Calculated properties

[r2SCAN meta-GGA] KC3O4N3 [C2/m]: volume per atom = 12.6 A^3/atom; vs measured: volume 12.27 Å³/atom (93 K, diffraction)
[r2SCAN+U] MgFe4P4O16 [Pm, #6]: volume per atom = 11.5 A^3/atom
[r2SCAN meta-GGA] GaZn2PtSr [Imm2, #44]: volume per atom = 19.9 A^3/atom
[r2SCAN meta-GGA] Li2InSn [Pmmn]: volume per atom = 20.0 A^3/atom
[r2SCAN+rVV10] Bi4Au2Ba3 [C2/m, #12]: volume per atom = 34.7 A^3/atom
[r2SCAN+U] Mn2La2BaO7 [I4/mmm, #139]: volume per atom = 13.4 A^3/atom
[r2SCAN meta-GGA] RuCoY2 [Fm-3m, #225]: volume per atom = 19.7 A^3/atom
[r2SCAN meta-GGA] La2AgAl3Ge4 [P-4m2]: volume per atom = 21.2 A^3/atom
[r2SCAN meta-GGA] SrSc4Ni5 [P4/mmm]: volume per atom = 16.9 A^3/atom
[r2SCAN+U] SnFeTl2F6 [Pmmn, #59]: volume per atom = 18.1 A^3/atom
[r2SCAN+U] Sr2GdCu2NbO8 [I4/mcm]: volume per atom = 12.4 A^3/atom
[r2SCAN meta-GGA] MoCrNiRu [Pmmm]: volume per atom = 12.9 A^3/atom
[r2SCAN+rVV10] Bi2In2K3 [Immm, #71]: volume per atom = 38.9 A^3/atom
[r2SCAN meta-GGA] Ir5Sc2GeSi2 [P4/mbm, #127]: volume per atom = 15.1 A^3/atom
[r2SCAN meta-GGA] Al2Ga8Mg [P-1, #2]: volume per atom = 17.6 A^3/atom
[r2SCAN meta-GGA] MgGe2Se3 [Immm]: volume per atom = 21.9 A^3/atom
[r2SCAN+U+rVV10] CrSbI6 [C2, #5]: volume per atom = 38.2 A^3/atom
[r2SCAN meta-GGA] GaNi3Ca3 [Cmcm, #63]: volume per atom = 19.8 A^3/atom
[r2SCAN meta-GGA] Mg2YLa4 [R-3m, #166]: volume per atom = 33.5 A^3/atom
[r2SCAN meta-GGA] Ni12Mg2P7 [P-3, #147]: volume per atom = 11.8 A^3/atom
[r2SCAN meta-GGA] Zn2La6C [P21/c, #14]: volume per atom = 30.0 A^3/atom
[r2SCAN+rVV10] C9H15N9OZn [Cc, #9]: volume per atom = 9.3 A^3/atom
[r2SCAN meta-GGA] Hf2Na5F13 [C2/m, #12]: volume per atom = 13.1 A^3/atom; vs measured: volume 13.40 Å³/atom (293 K, diffraction)
[r2SCAN meta-GGA] CaSeF6 [R-3]: volume per atom = 15.4 A^3/atom
[r2SCAN meta-GGA] Sr2Rh4ZnSb3 [P-4m2]: volume per atom = 21.2 A^3/atom
[r2SCAN meta-GGA] BaLaPd4Sn2 [P-6m2]: volume per atom = 24.2 A^3/atom
[r2SCAN+rVV10] K3BrF2 [Immm, #71]: volume per atom = 24.6 A^3/atom
[r2SCAN meta-GGA] Co2Cu [P-3m1]: volume per atom = 11.0 A^3/atom
[r2SCAN meta-GGA] Mo4GaLi2Cs3O16 [I-42d, #122]: volume per atom = 17.4 A^3/atom
[r2SCAN meta-GGA] SrIrSn2 [Cmcm]: volume per atom = 24.4 A^3/atom
[r2SCAN meta-GGA] Sc2AsTe [R3m, #160]: volume per atom = 23.0 A^3/atom
[r2SCAN meta-GGA] La4Y5 [I4/mmm]: volume per atom = 35.8 A^3/atom